Simulation summary

| Formula | Space group | System | Functional | Remark | Theoretical energy gap [eV] | experiment |
|---|---|---|---|---|---|---|
| V₂HfWS₈ | No. 25 | - | PBEsol+DMFT | - | 0.00 | - |
| Sr2CdO3 | Immm | - | evGW0@PBEsol | - | 3.16 | - |
| Cs₄Rb₂PAs | No. 187 | - | HSEsol | - | 0.42 | - |
| MoP2 | C2/m | - | HISS | - | 0.00 | MoP2 (orthorhombic Cmc21): band gap 0 eV (metallic, no gap) |
| Sn₃ZrSe₈ | No. 164 | - | HSE06 | - | 1.08 | - |
| Zr5C2N3 | P-6m2 | on the lattice of Nb5C2N3 | HISS | - | 0.00 | - |
| LuNi₂Si₂ | No. 139 | +2% uniaxial deformation along [100], cell otherwise fixed | LDA | - | 0.00 | - |
| InGa3NP2As | Pmm2 | - | GW (G₀W₀@r2SCAN) | - | 0.67 | - |
| RbCaSb | No. 129 | - | HSE06 | - | 2.11 | - |
| CrSbF₆ | No. 148 | - | HSE06 | doubtful: it relaxed to a cell whose proportions differ from the given one's by over 8% | 4.35 | - |
| rock-salt ZnO | Fm-3m | +3.6% shear strain between [110] and [001] | HSE06 | - | 2.61 | unstrained ZnO (phase not stated): band gap 3.37 eV (intrinsic ZnO) |
| Ag₂HgSnSe₂S₂ | No. 5 | - | BEEF-vdW | - | 0.00 | - |